First-principles data

When Ag3In (I4/mmm) is calculated with AM05, the volume is 18 Å³ per atom. As measured, Ag3In (Pm-3m) has a volume of 17.79 Å³/atom (diffraction).

When MgZnGa4O8 (R3m) is calculated with DD-r2SCANH, the calculated band gap is 5.3 eV. Measurements on Zn0.5Mg0.5Ga2O4 (alloy, spinel, Fd-3m) find an optical gap of 4.75 eV (single crystal, optical absorption).